First-principles data

## rhombohedral magnesium cyanamide (MgCN₂) (space group R3̄m, rhombohedral), (0001) biaxial strain, ε = +1.5%
r2SCAN results
V/N: 11.1 Å³/atom

## BaSr2Ca3As6 (space group R32)
r2SCAN results
frequency of the highest optical mode at Γ in the computed cell: 229.9 cm-1
ΔE_mix vs. P6̄m2 BaCaAs₂ and P6̄m2 SrCaAs₂: 6.839 meV atom⁻¹

## tetragonal Co₂NiAl (space group P4/mmm, tetragonal), uniaxially strained by -2% along [110]
r2SCAN results
V/N: 11.1 Å³/atom

## orthorhombic Cd₄SnS₃Se₂ (space group Imm2, orthorhombic), with the lattice vectors of Pb₄SnS₃Se₂
PBEsol results
nearest-neighbor distance averaged over all atoms: 2.669 Å
mean bond length between the Cd site and its 6 nearest neighbours: 2.998 Å

## rhombohedral CaB₂SiO₆ (space group R3̄, rhombohedral), (112̄0) biaxial strain, ε = +2%
MACE-MPA-0 (machine-learned potential) results
V/N: 10.0 Å³/atom

## SrIr3B2 (space group P6/mmm)
optB88-vdW results
E_form: -0.51 eV/atom

## orthorhombic SbNS₂Cl₆ (space group Immm, orthorhombic), pressurized to 1.5 GPa
r²SCAN+D3(BJ) results
V/N: 23.6 Å³/atom
expt.: SbNS2Cl6 (Immm) at ambient pressure: volume = 26.22 Å³/atom (diffraction)

## Zr3AgZn2 (space group P4mm)
MACE-MPA-0 (machine-learned potential) results
remark: without LO-TO splitting
highest Γ-point phonon frequency: 168 cm-1

## tetragonal cadmium silicon arsenide (CdSiAs₂) (space group P4̄m2, tetragonal)
vdW-DF2 results
Debye temperature from elastic constants: 222.7 K

## tetragonal B₂AsN (space group P4̄m2, tetragonal), pressurized to 8 GPa
HSE06 results
calculated lowest direct bandgap: 0.861 eV

## chalcopyrite ZnSiP2 (space group I-42d), +1.5% biaxial strain in the (001) plane
DD-RSH-CAM results
calculated band-gap energy: 1.80 eV
expt.: unstrained ZnSiP2 (chalcopyrite, I-42d): band gap = 2.17 eV

## rhombohedral ordered Mg₀.₅Hg₀.₅S (space group R3̄m, rhombohedral)
SCAN+rVV10 results
E_form: -0.92 eV/atom

## rhombohedral Ga₃PO₇ (space group R3m, rhombohedral)
r2SCAN results
static relative permittivity: 8.8

## triclinic NaAgHgGeSSe₃ (space group P1, triclinic)
HSE06 results
V/N: 26.8 Å³/atom

## tetragonal Pd₂AuAl₃ (space group P4/mmm, tetragonal), with the lattice vectors of Pd₂NiAl₃
r2SCAN results
nearest-neighbor distance averaged over all atoms: 2.572 Å
mean bond length between the Au site and its 8 nearest neighbours: 2.654 Å

## monoclinic Cd₂Sn₂P₃Sb (space group C2, monoclinic)
r2SCAN results
length of lattice vector a: 13.33 Å
unit-cell parameter b: 6.060 Å
cell length c: 6.122 Å
density ρ: 5.087 g/cc
nearest-neighbor distance averaged over all atoms: 2.577 Å
conventional-cell β: 116.6 °

## cubic MgZrIrGa (space group F4̄3m, cubic)
DD-RSH-CAM results
calculated band-gap energy: 1.15 eV

## triclinic Zn₃CdIn₂P₂N₈ (space group P1, triclinic)
HSE06 results
calculated band-gap energy: 2.40 eV

## orthorhombic Ti₃S (space group Cmcm, orthorhombic)
PBEsol results
remark: without LO-TO splitting
highest Γ-point phonon frequency: 393 cm-1

## Ta3MnRh4 (space group I4/mmm)
PET-OMat-S (machine-learned potential) results
elastic constant C44: 116.4 GPa
Poisson's ratio from the Hill-averaged bulk and shear moduli: 0.313
polycrystalline longitudinal elastic wave velocity vl: 4.911 km/s
transverse elastic wave velocity in the polycrystal: 2.561 km/s
Debye temperature from elastic constants: 343.7 K

## orthorhombic Na₃Sr₃Zn₃Bi₂As (space group Imm2, orthorhombic)
PBEsol results
bulk modulus B0: 30 GPa

## tetragonal ordered In₀.₄Al₀.₆As (space group I4̄m2, tetragonal)
PBEsol results
remark: doubtful
mean high-frequency relative permittivity: 11.42
orientationally averaged refractive index in the long-wavelength limit: 3.380

## rhombohedral ZrNb₃C₃ (space group R3m, rhombohedral)
PET-OMat-S (machine-learned potential) results
remark: doubtful: the cell is unstable against strain in DFT
modulus of rigidity (Hill average): 81.15 GPa
isotropic Young's modulus in the Voigt–Reuss–Hill (VRH) scheme: 215.5 GPa
elastic constant C11: 373.9 GPa
elastic constant C12: 120.7 GPa
elastic constant C13: 134.2 GPa
elastic constant C33: 352.2 GPa

## Rb2NaInI4 (space group P2/m)
r2SCAN results
average electron effective mass: 0.55 m_e